| Crystal | Space group | Case | Functional | Result | expt. |
|---|---|---|---|---|---|
| RhGa3 | P42/mnm | - | r2SCAN meta-GGA | energy of the cheapest swap of two unlike atoms 0.97 eV | - |
| RhNi3La4 | Pmm2, no. 25 | species: N2 O2 | r2SCAN meta-GGA | energy given off on taking up N2 5.67 eV per molecule; mass that the first step takes up as N2 2.3 %; energy given off on taking up O2 11.97 eV per molecule; mass that the first step takes up as O2 3.9 % | - |
| ZnHgO2(01-12) surface | R-3m, no. 166 | - | r2SCAN meta-GGA | ionization energy 5.3 eV | - |
| TeF4 | P212121 | - | r²SCAN+D4 | bulk modulus 14 GPa | - |
| Hf3Ge | P42/n, no. 86 | - | r2SCAN meta-GGA | shear modulus 69 GPa; Young's modulus 175 GPa | - |
| DyAu2Si2 | I4/mmm | - | r2SCAN meta-GGA | formation energy -0.6 eV/atom | - |
| Ti5Sr4BaO15 | P4/mmm, no. 123 | - | the study of doping limits (r²SCAN, against HSE06's band edges) | n-type doping limit below the conduction-band bottom -1.20 eV | - |
| Al12CoY4 | Im-3m, no. 229 | spin polarization neglected | r2SCAN meta-GGA | volume 18 Å³/atom | - |
| NdTl | Pm-3m | no spin | r2SCAN meta-GGA | volume 29 Å³/atom | NdTl (Pm-3m): volume = 28.49 Å³/atom (diffraction) |
| Ga5Zn3Ba2 | P-4m2, no. 115 | - | r²SCAN+rVV10 | volume 22 Å³/atom | - |
| PbSb2Te4 | R-3m | - | HSE06 hybrid DFT | theoretical band gap 0.6 eV | - |
| Fe5Th | P6/mmm, no. 191 | - | r2SCAN meta-GGA | largest atomic moment 2.69 μB; magnetisation 1.47 T; size of the spin polarisation at Fermi level 59 %; lead of parallel spins over the best other order 132 meV per magnetic atom | - |